Computed values

formula & symmetry & system & method & result & expt. \\
\hline
NbWGe2Si2 & C2/m & - & PBEsol & enthalpy of formation -0.36 eV per atom & - \\
(11$\bar{2}$0) In$_{2}$NAs surface & R3m, rhombohedral & 5.8 Å film & SevenNet-0 (machine-learned potential) & specific surface energy 0.34 J m⁻² & - \\
TiOBr (titanium(III) oxybromide) & Pmmn, orthorhombic & - & PBE+D3(BJ) & lattice parameter a 3.354 Å; unit-cell edge length b 4.018 Å; cell length c 7.873 Å; mass density 4.500 g/cm3; average nearest-neighbor distance 2.198 Å; average interlayer spacing 7.873 Å & a = 3.485 Å (short in-plane axis, on the paper's own axes), density = 4.24 g/cm³ (orthorhombic, X-ray diffraction) \\
BiSbSe3 & R3m & sheet, 1 layer & r2SCAN+D3(BJ) & cleavage energy E$_{cl}$ 0.32 J m⁻² & - \\